Calculated properties

- N4S3SeTa4 (I4mm): DFT-PBEsol density 10.29 g/cm³, mean distance to the nearest neighbour 2.278 Å, lattice constant a 5.025 Å, lattice constant c 12.21 Å, mean distance from S to its 13 nearest neighbours 2.855 Å, mean distance from Se to its 13 nearest neighbours 2.861 Å
- β-NOTa(001) surface (P2_1/c), 5.2 Å film: PBE0@PBE calculated band gap 3.81 eV; vs expt.: bulk NOTa (P21/c): band gap 2.5 eV (approximate value)
- Co2FeNi2(110) surface (I4/mmm), 7.0 Å film: PET-OMat-S (machine-learned potential) surface energy 2.49 J/m2
- MgSSeZn(11-20) surface (R3m), 4.0 Å film: DFT (r2SCAN) ionization energy 6.34 eV
- Si2N2O (Cmc21): DFT (r2SCAN) lattice constant a 8.888 Å, lattice constant b 5.502 Å, lattice constant c 4.856 Å; vs expt.: a = 8.871, b = 5.491, c = 4.85 Å (diffraction, on the paper's own axes)
- CuFeSe2 (P3m1): DFT-PBEsol net moment 0.93 μB/atom
- N2SiZn(11-20) surface (P3m1), 7.6 Å film: PET-OMat-S (machine-learned potential) surface energy 1.02 J/m2
- TiWO4 (I-4m2), (100) surface, 5.8 Å film: DFT (r2SCAN) mean distance to the nearest neighbour 1.852 Å, distance between the film's outermost nuclei 5.922 Å, shortest distance between two atoms 1.683 Å
- Ge5SiN8 (I-4), O substituting for N (next to 3 Ge), 1 in 16: DFT-PBEsol calculated widest gap near the Fermi level 1.464 eV, calculated gap between filled and empty levels 0.000 eV
- N4Si2Sn (Pm): DFT-PBEsol mean electron mass 0.39 m_e
- ZrTiTe4 (P2/m), sheet, 3 layers: DFT (LDA) cleavage energy 0.33 J/m2
- TaWSSe3 (P3m1): PBE+D3(BJ) elastic constant C44 15.62 GPa, Poisson's ratio (Hill average) 0.241